formula, symmetry, method, shear elastic modulus [GPa], E [GPa], lab value
V3AlO6F2, C2/m, r2SCAN+U, 70, 181, -
VP2, C2/m, DFT (r2SCAN), 130, 307, -
LiCaO, P42/mmc, DFT (r2SCAN), 34, 85, -
MgLa2O4, Pbcm, DFT (r2SCAN), 64, 161, -
vacancy-ordered double perovskite Cs2TeBr6, Fm-3m, r2SCAN+rVV10, 9, 22, -
tantalum diboride (TaB2), I4_1/amd, DFT (r2SCAN), 210, 517, "TaB2 (P6/mmm): shear modulus = 228 GPa (powder), Young's modulus = 551 GPa (powder)"
K5InS4, Pbca, r2SCAN+rVV10, 5, 13, -
delafossite RhCuO2, -, DFT (PBEsol), 47, 129, -
GeTaS3, Pnma, DFT (r2SCAN), 16, 38, -
AlZn2O2N, Cmc2_1, DFT (r2SCAN), 66, 175, -
nickelic oxide (Ni2O3), R-3c, r2SCAN+U, 82, 216, -
SiTe, R3m, r2SCAN+rVV10, 39, 89, -
Al2Tc, P6_222, DFT (r2SCAN), 76, 200, -
HgTi5B8, P-6m2, DFT (r2SCAN), 148, 360, -
AlBe4Pt, P-6m2, DFT (r2SCAN), 95, 235, -
Ta3B4, Immm, DFT (r2SCAN), 225, 542, -
Pt2PmB2C, I4/mmm, DFT (r2SCAN), 89, 235, -
Sc4Ga4Ti7GeNb4Sb4O48, Cm, DFT (r2SCAN), 102, 262, -
Mn5ZnCu2Te8, P-4m2, DFT (r2SCAN), 11, 32, -
lanthanum metaborate (LaB3O6), R3, DFT (r2SCAN), 107, 265, -
RhTi4N2, I4/mmm, DFT (PBEsol), 99, 259, -
AuPdCrV, I-4m2, DFT (r2SCAN), 72.1, 186, -
Sn2ZnCdSb4, I-4, r2SCAN+rVV10, 23, 60, -
fluorite-type copper dialuminide, Fm-3m, DFT (r2SCAN), 64, 160, "CuAl2 (I4/mcm): shear modulus = 41.4 GPa (4.2 K, ultrasonic pulse-echo), Young's modulus = 110 GPa"